According to r2SCAN+D4, γ′-GaSe (space group R-3m) has an atomic volume of 24.7 A^3/atom. As measured, GaSe (P63/mmc) has a volume of 24.13 Å³/atom (diffraction).
According to r2SCAN, orthorhombic SrSnO3 (space group Imma) has a formation energy of -2.48 eV per atom.
At the r2SCAN+rVV10 level, hexagonal Ba2CaI3Br3 (space group P-62m) shows a total magnetic moment per atom of 0.00 μ_B/atom.
According to r2SCAN+rVV10, trigonal HgTi2Si2N5 (space group P-3m1) has a photon-energy span of the hyperbolic band of 0.49 eV, a chroma √(a*² + b*²) of 27, a lightness in CIE L*a*b* colour space of 71, a CIELAB a* of 1, a b* value of 26 and a minimum plasma frequency over polarization directions of 0.27 eV.
According to r2SCAN+rVV10, CsCl-type Mg0.5Hg0.5 has a total magnetic moment per atom of 0.00 μ_B/atom.
According to r2SCAN, monoclinic Ho2ZnTiO6 (space group P21/c) has an ε∞ of 4.85, a lowest zone-center optical phonon frequency of 74 cm^-1, a highest zone-centre vibrational frequency including the LO shift of 696 cm^-1 and a mean wavenumber of the polar vibrational modes of 202 cm^-1.
At the HSE06 level, Rb4Au3Se3Br (space group P-6m2) shows a calculated direct band gap of 2.52 eV and a bandgap calculated with spin–orbit coupling (SOC) of 2.40 eV.
According to r2SCAN+rVV10, rhombohedral CsIF2 (space group R-3m) has a formation energy of -2.03 eV per atom.
At the r2SCAN+D4 level, monoclinic BiAuO2 (space group C2/c) shows a calculated bandgap of 0.75 eV.
According to r2SCAN, α-WO3 (space group P4/ncc) has a total magnetic moment per atom of 0.00 μ_B/atom.
According to PBEsol, Ba3Rh4Ge4 (space group I-43m) has a crystal density of 7.81 g/cc and a DOS at EF of 0.54 per eV per atom.
At the PBE level, NaCl-type InTe shows a total magnetic moment per atom of 0.00 μ_B/atom.